* Ag2TlInS4 (#82): r²SCAN volume per atom 25.1 A^3/atom
* HfO2 (P42/nmc), -1.6% uniaxial strain along [110]: PBEsol volume per atom 10.7 A^3/atom; vs observed: unstrained HfO2 (P21/c): volume = 11.53 Å³/atom (diffraction)
* Y3PSb2 (#164), -0.75% biaxial strain in the (0001) plane: AM05 volume per atom 26.1 A^3/atom
* IrN2 (P21/c), -1% uniaxial strain along [010]: HSE06 volume per atom 9.0 A^3/atom
* Ba4SiBr4 (#12): PET-MAD-S 1.6 (machine-learned potential) volume per atom 43.9 A^3/atom
* GeSnSTe (#123): PET-MAD-S 1.6 (machine-learned potential) volume per atom 26.5 A^3/atom
* WRu (#51): PET-OMat-S (machine-learned potential) volume per atom 15.0 A^3/atom
* Hf3Mn2Ag (#123): r²SCAN volume per atom 17.0 A^3/atom
* Ta2Co2Al (P4/mbm), -1.5% biaxial strain in the (001) plane: PET-OMat-S (machine-learned potential) volume per atom 14.4 A^3/atom
* Nb6PdGa (#148): MACE-MPA-0 (machine-learned potential) volume per atom 17.5 A^3/atom
* SrCdYTaO6 (#216): vdW-DF-cx volume per atom 13.9 A^3/atom
* AlGaO3 (#15), -1.6% biaxial strain in the (001) plane: PBEsol volume per atom 9.7 A^3/atom